CdCu$_2$GeSTe$_3$ (Cm, #8) by DFT-HSE06 → theoretical minimum direct band gap 0.77 eV
In$_6$O$_{12}$W (R$\bar{3}$, #148) by DFT-HSE06 → theoretical minimum direct band gap 3.72 eV, theoretical band gap including spin-orbit coupling 3.70 eV
Cu$_3$PSe$_4$ (copper selenophosphate) (I$\bar{4}$2m, #121) by r²SCAN+rVV10 → theoretical minimum direct band gap 0.30 eV; vs observed: Cu3PSe4 (Pmn21): band gap 1.35 eV (optical band gap)
SSe$_2$Sm$_2$ (Pnma, #62) by DFT-HSE06 (remark: 4f levels left out) → theoretical minimum direct band gap 1.07 eV, theoretical band gap including spin-orbit coupling 0.96 eV
Gd$_2$SiO$_5$ (gadolinium oxyorthosilicate) (P2$_1$/c, #14) by DFT-HSE06 → theoretical minimum direct band gap 6.60 eV; vs observed: band gap 5.95 eV
Nd2O3 (P-3m1) by DFT-HSE06 (remark: 4f levels left out) → theoretical minimum direct band gap 5.66 eV, theoretical band gap including spin-orbit coupling 5.25 eV; vs observed: band gap 4.4 eV (optical measurement); Nd2O3 (C-form, Ia-3): optical gap 4.0 eV (film, 298 K, UV absorption edge)
Ba$_2$BiGa$_{11}$O$_{20}$ (Cm, #8) by DFT-HSE06 → theoretical minimum direct band gap 4.96 eV, theoretical band gap including spin-orbit coupling 4.61 eV
orthorhombic sodium tantalate (Pnma, #62) by DFT-HSE06 → theoretical minimum direct band gap 4.17 eV, theoretical band gap including spin-orbit coupling 4.06 eV, density 7.12 g/cm^3, E$_{hull}$ (compound itself excluded from the hull) -51 meV/atom; vs observed: band gap 4.0 eV (orthorhombic perovskite), density 7.119 g/cm³ (perovskite type, X-ray cell volume)
Ba3W2O9 (R-3c) by DFT-HSE06 → theoretical minimum direct band gap 5.18 eV, density 7.31 g/cm^3, E$_{hull}$ (compound itself excluded from the hull) 11 meV/atom
MoSeS (molybdenum sulfide selenide) (P$\bar{3}$m1, #164) by DFT-HSE06 → theoretical minimum direct band gap 1.96 eV
ordered Ga$_{0.75}$Al$_{0.25}$N (Pmn2$_1$, #31) by DFT-HSE06 → theoretical minimum direct band gap 3.82 eV; vs observed: Ga0.75Al0.25N (alloy, P63mc): band gap 3.95 eV (film, 106 nm, 300 K, spectroscopic ellipsometry)
AgCd2InS4 (Cm) by DFT-HSE06 → theoretical minimum direct band gap 1.26 eV
Y2O2(O2) (C2/m) by DFT-HSE06 → theoretical minimum direct band gap 5.94 eV, theoretical band gap including spin-orbit coupling 5.75 eV
HgTi(BO3)2 (R-3) by DFT-HSE06 → theoretical minimum direct band gap 4.09 eV, theoretical band gap including spin-orbit coupling 3.72 eV
calcite-type aluminum orthoborate by DFT-HSE06 → theoretical minimum direct band gap 8.05 eV
SrLu$_2$O$_4$ (strontium lutetium oxide) (Pnma, #62) by DFT-HSE06 → theoretical minimum direct band gap 5.30 eV, theoretical band gap including spin-orbit coupling 5.28 eV
CaO$_6$Sr$_5$ (C2/m, #12) by DFT-HSE06 → theoretical minimum direct band gap 4.95 eV, theoretical band gap including spin-orbit coupling 4.82 eV
AgCuGeSe$_3$ (Cc, #9) by DFT-HSE06 → theoretical minimum direct band gap 0.57 eV, density 5.59 g/cm^3, E$_{hull}$ (compound itself excluded from the hull) 10 meV/atom
O$_6$SnTa$_2$ (C2/c, #15) by DFT-HSE06 → theoretical minimum direct band gap 3.09 eV, theoretical band gap including spin-orbit coupling 3.03 eV
O$_7$RuY$_3$ (C222$_1$, #20) by DFT-HSE06 → theoretical minimum direct band gap 2.45 eV
AgCdCuSiTe$_4$ (I$\bar{4}$, #82) by DFT-HSE06 → theoretical minimum direct band gap 1.17 eV
F$_5$GaMg (C2/c, #15) by DFT-HSE06 → theoretical minimum direct band gap 8.13 eV
Ga$_4$O$_9$Sr$_3$ (R32, #155) by DFT-HSE06 → theoretical minimum direct band gap 4.15 eV, theoretical band gap including spin-orbit coupling 4.08 eV
B$_2$NiO$_6$Sn (R$\bar{3}$, #148) by DFT-HSE06 → theoretical minimum direct band gap 5.48 eV, theoretical band gap including spin-orbit coupling 5.18 eV
ordered InAs$_{0.75}$P$_{0.25}$ (I$\bar{4}$2m, #121) by DFT-HSE06 → theoretical minimum direct band gap 0.67 eV, theoretical band gap including spin-orbit coupling 0.57 eV
wurtzite zinc oxide (P6$_3$mc, #186) by DFT-HSE06 → theoretical minimum direct band gap 2.51 eV, density 5.66 g/cm^3, E$_{hull}$ (compound itself excluded from the hull) -961 meV/atom; vs observed: band gap 3.4 eV (298 K), density 5.675 g/cm³ (zincite, 298 K, theoretical, from X-ray diffraction)
O$_6$PmSbTi (P312, #149) by DFT-HSE06 (remark: 4f levels left out) → theoretical minimum direct band gap 4.88 eV, theoretical band gap including spin-orbit coupling 4.67 eV
F$_6$NaU (Fm$\bar{3}$m, #225) by DFT-HSE06 → theoretical minimum direct band gap 4.36 eV, theoretical band gap including spin-orbit coupling 4.04 eV
ordered Sr$_{0.5}$Ca$_{0.5}$Al$_2$O$_4$ (P2$_1$, #4) by DFT-HSE06 → theoretical minimum direct band gap 6.05 eV
Mg$_3$S$_2$Se (Cc, #9) by DFT-HSE06 → theoretical minimum direct band gap 4.14 eV, theoretical band gap including spin-orbit coupling 4.08 eV
As$_2$Rb$_2$Sn (Ibam, #72) by r²SCAN+rVV10 → theoretical minimum direct band gap 1.48 eV
AsCsSe$_3$ (P2$_1$, #4) by DFT-HSE06 → theoretical minimum direct band gap 2.08 eV